Calculated properties

We ran r2SCAN+rVV10 on ZnBe2Se3 in Cc and found that its B_0 is 76 GPa.
We ran r2SCAN+rVV10 on Ba3ZnON2 in P4/mmm, No. 123 and found that its density is 5.67 g cm⁻³, its decomposition energy (negative if stable) is 9 meV per atom and its cohesive energy E_c is 4.23 eV atom⁻¹.
We ran r2SCAN on a (10-17) slab of Ni3Si4 in R-3m, No. 166 (nonmagnetic calculation) and found that its surface formation energy is 1.49 J/m2.
We ran r2SCAN+DMFT at 600 K with a fixed double counting, paramagnetic on Co3Ni2 in R-3m, No. 166 (double counting: fixed, kelvin: 600) and found that its energy gap from paramagnetic DMFT is 0.0 eV, its maximum persistent local moment μ_loc (one Cartesian component, paramagnetic DMFT) is 0.58 Bohr magnetons and its largest equal-time local moment ⟨m_z²⟩^(1/2) from dynamical mean-field theory (DMFT) is 1.55 Bohr magnetons.
We ran DD-RSH-CAM with spin-orbit coupling on ordered Mg0.8Zn0.2O in C2/m, No. 12 and found that its calculated VBM–CBM gap is 7.30 eV.
We ran r2SCAN on breithauptite (NiSb) and found that its density is 8.75 g cm⁻³, its decomposition energy (negative if stable) is -76 meV per atom, its cohesive energy E_c is 3.85 eV atom⁻¹ and its DOS(E_F) is 0.43 per eV per atom. Measurements on it find a density of 8.74 g/cm³ (hexagonal, 298 K).
We ran r2SCAN on Hf4N5 in I4/m, No. 87 and found that its enthalpy of formation is -1.85 eV atom⁻¹.
We ran the study of a defect (r2SCAN+rVV10, along one configuration coordinate) on Sb on Se's site in Mg4TeSe2S in P-4m2 and found that its full width at half-maximum (FWHM) of the defect-related PL band at 300 K is 0.39 eV and its defect Huang-Rhys factor S is 15.5.
When LaPtIn in P-62m is calculated with r2SCAN, the B_0 is 94 GPa.
When a (0001) slab of HfNiGa in P-62m, No. 189 is calculated with RPA, on RPBE's structures, the E_ads(H) from the RPA is -0.76 eV, the CO adsorption energy (RPA) is -2.83 eV and the RPA adsorption energy of H relative to that of CO is 2.07 eV.
When Nb2Be17 in R-3m, No. 166 is calculated with r2SCAN, the G is 162 GPa and the Young modulus is 354 GPa. As measured, it has a shear modulus of 143 GPa (hR19) and a Young's modulus of 320 GPa (hR19).
When Hg2Ru2O7 in Fd-3m is calculated with r2SCAN, the atomic volume is 12.2 Å3/atom. In experiments on it, the volume is 12.06 Å³/atom (293 K, diffraction).
We ran HSE06 on CaAg2Te2 in P-3m1, No. 164 and found that its calculated direct band gap is 1.80 eV, its calculated band gap with SOC is 1.53 eV, its density is 6.11 g cm⁻³ and its decomposition energy (negative if stable) is -9 meV per atom.
We ran r2SCAN on ScZrSn in P4/nmm, No. 129 and found that its G is 36 GPa and its Young modulus is 95 GPa.
When BaBiO2Cl in Cmcm, No. 63 is calculated with DD-r2SCANH with spin-orbit coupling, the calculated VBM–CBM gap is 5.10 eV. Experiment gives BaBiO2Cl (Cmcm) a band gap of 3.71 eV (powder, UV-vis diffuse reflectance).
When HgZn2Te2S in Cmc21 is calculated with HSE06, the calculated direct band gap is 1.61 eV.
When PbZr15O32 in P1, No. 1 is calculated with r2SCAN0, the magnetic moment per atom is 0.00 μ_B/atom.
We ran r2SCAN on the (201) surface of PdAl in P213 and found that its electron work function is 4.77 eV.
When spinel ZnV2O4 is calculated with r2SCAN, the atomic volume is 10.4 Å3/atom. In experiments on ZnV2O4 (Fd-3m), the volume is 10.62 Å³/atom (diffraction).
We ran r2SCANh on Sr16Ge15MoO48 in Fm-3m, No. 225 and found that its density is 6.33 g cm⁻³ and its decomposition energy (negative if stable) is 85 meV per atom.
We ran r2SCAN on a (10-12) slab of Dy2MnIr3 in P6_3/mmc, No. 194 and found that its surface formation energy is 1.87 J/m2.
We ran RPBE on a (10-11) slab of Ba2Mg15Al2 in R-3m, No. 166 and found that its RPBE ΔE_ads(*H) is -0.30 eV.
When a (20-1) slab of BaZnIn in C2/m, No. 12 is calculated with r2SCAN, the surface formation energy is 0.40 J/m2.
When a (101) slab of Cu6ZnGa3 in P2_1/m, No. 11 is calculated with BEEF-vdW, on RPBE's structures (remark: relaxed again to a volume 8% larger than its try's), the ΔE_ads of S* (DFT, BEEF-vdW) is -0.85 eV.
When Ca3Al3SbSi2O14 in P321, No. 150 is calculated with r2SCAN, the enthalpy of formation is -3.09 eV atom⁻¹.
When the (001) surface of NaGa(SO4)2 in C2/m is calculated with HSE06, as a correction to r2SCAN+rVV10, the ionization energy I from DFT-HSE06 is 7.07 eV and the electron affinity χ calculated with HSE06 is 0.41 eV.
We ran r2SCAN on Sr4Nb5O15 in C2/m and found that its elongation of the Wulff polyhedron is 1.03, its particle flatness (Wulff model) is 1.054, its area fraction of the dominant facet family in the Wulff shape is 35 %, its surface energy weighted by Wulff facet area fractions is 1.28 J/m2, its energy of formation of a 5 nm nanocrystal is -2.986 eV atom⁻¹ and its Wulff shape sphericity Ψ is 0.92.
When ordered Ba1.5Sr0.5NF in Cm, No. 8 is calculated with DD-RSH-CAM, the bandgap calculated with the DD-RSH-CAM functional is 2.95 eV.
When a (110) slab of Mg6Ga7O16 in I-43d, No. 220 is calculated with r2SCAN (remark: perhaps lowered by a distortion), the surface formation energy is 0.67 J/m2.
We ran r2SCANh on CaMg15Sn16O48 in R3, No. 146 and found that its atomic volume is 11.3 Å3/atom.
When petedunnite (CaZnSi2O6) in C2/c is calculated with G0W0@r2SCAN, the calculated E_g (G0W0) is 7.35 eV.
When Pr7InNb8O32 in C2, No. 5 is calculated with r2SCAN, the density is 6.09 g cm⁻³ and the decomposition energy (negative if stable) is 18 meV per atom.